Calculated properties

1. IrCu6 (Fmmm): MACE-MPA-0 (machine-learned potential) cell volume per atom 12.7 Å³ per atom
2. HfZr3S3Se5 (Cm): rev-vdW-DF2 cell volume per atom 24.2 Å³ per atom
3. NpIr2 (R-3m): GGA-PBEsol cell volume per atom 17.2 Å³ per atom; vs measured: NpIr2 (Fd-3m): volume 17.64 Å³/atom (diffraction)
4. parkerite-type Pd3Bi2Se2, +1.5% uniaxial strain along [001]: vdW-DF cell volume per atom 24.3 Å³ per atom
5. Ta3Ni4 (I4/mmm): r²SCAN cell volume per atom 13.7 Å³ per atom
6. Cu4ScInAl2S4Se4 (C2), +2% biaxial strain in the (100) plane: CHGNet 0.3.0 (machine-learned potential) cell volume per atom 21.9 Å³ per atom
7. BaZr4O9 (Pmmn): r²SCAN cell volume per atom 15.5 Å³ per atom
8. RbCdCO3F (P-6m2): SevenNet-0+D3(BJ) (machine-learned potential) cell volume per atom 14.8 Å³ per atom; vs measured: RbCdCO3F (P-6c2): volume 15.23 Å³/atom (293 K, diffraction)